DFT results

Q: What does LDA give for Al3B5N8 (Pmm2)?
A: The average volume per atom is 10.3 A^3/atom.

Task: estimate the PBE result for yttrium niobate (YNbO4) (P-4m2).
Answer: average volume per atom 11.7 A^3/atom
In experiments on YNbO4 (C2/c), the volume is 12.36 Å³/atom (diffraction).

Q: What does PET-OMat-S (machine-learned potential) give for VNb2MoSi8 (P4/mmm)?
A: The average volume per atom is 14.0 A^3/atom.

Task: estimate the MEAM (force field) result for CSi7 (R3) (uniaxial strain ε = -1.5% along [11-20]).
Answer: average volume per atom 15.6 A^3/atom

Q: What does PBEsol+D3 give for zinc metastannate (ZnSnO3) (R32)?
A: The average volume per atom is 11.4 A^3/atom.

Q: What does PBE give for Mg3SSe2 (P3m1) (-0.5% uniaxial strain along [11-20])?
A: The average volume per atom is 25.5 A^3/atom.

Task: estimate the GFN1-xTB (tight binding) result for PtCo3Si8 (Cmmm).
Answer: average volume per atom 14.6 A^3/atom

Task: estimate the SevenNet-l3i5 (machine-learned potential) result for Al4SnCuO8 (C2/m).
Answer: average volume per atom 10.6 A^3/atom

Task: estimate the r2SCAN+rVV10 result for MgSO (R3m).
Answer: average volume per atom 14.3 A^3/atom

Task: estimate the PBEsol result for Cr2ZrHf2N5 (R3m).
Answer: average volume per atom 10.3 A^3/atom

Task: estimate the PBE result for Zn2SSe (P3m1) (+2% biaxial strain in the (0001) plane).
Answer: average volume per atom 22.4 A^3/atom

Task: estimate the r2SCAN result for Sn2Au3Ni3 (R-3m) ((11-20) biaxial strain, ε = -1.5%).
Answer: average volume per atom 16.1 A^3/atom

Task: estimate the PBE+D3(BJ) result for AlB2As3 (P-6m2).
Answer: average volume per atom 17.5 A^3/atom

Q: What does PBEsol give for TaScSn2O6 (Fm-3m) (under 10 GPa pressure)?
A: The average volume per atom is 12.5 A^3/atom.

Task: estimate the PBEsol result for NbWCo4 (F-43m) (+1.5% uniaxial strain along [001]).
Answer: average volume per atom 12.0 A^3/atom

Task: estimate the PET-OMAD-S (machine-learned potential) result for SnScLa (I4/mmm).
Answer: average volume per atom 28.4 A^3/atom

Task: estimate the LDA result for CuAu-I Ga0.5Al0.5As (uniaxial strain ε = +1.5% along [100]).
Answer: average volume per atom 22.3 A^3/atom

Q: What does PET-OMAD-S (machine-learned potential) give for Pt4Si3Ge (Pm) (+3% biaxial strain in the (001) plane)?
A: The average volume per atom is 15.6 A^3/atom.

Q: What does PET-OMat-S (machine-learned potential) give for copper dialuminide (CuAl2) (P-3m1)?
A: The average volume per atom is 14.7 A^3/atom.
Experiment gives CuAl2 (I4/mcm) a volume of 14.96 Å³/atom (diffraction).

Q: What does WC give for Mo (Im-3m)?
A: The average volume per atom is 15.4 A^3/atom.
Experimentally, Mo (Im-3m) has a volume of 15.59 Å³/atom (diffraction).

Q: What does LDA give for NaAgO (I4/mmm) (started as I4/mmm)?
A: The average volume per atom is 16.0 A^3/atom.
Measurements on it find a volume of 17.43 Å³/atom (diffraction).

Task: estimate the PBE result for CrZr2B2 (P4/mbm) ((001) biaxial strain, ε = +1%) (remark: not the ground state).
Answer: average volume per atom 13.3 A^3/atom

Task: estimate the r2SCAN result for GaInSe3 (P63/mmc).
Answer: average volume per atom 24.9 A^3/atom

Task: estimate the PET-OMat-S (machine-learned potential) result for NaCl-type scandium antimonide.
Answer: average volume per atom 25.6 A^3/atom
As measured, it has a volume of 24.87 Å³/atom (diffraction).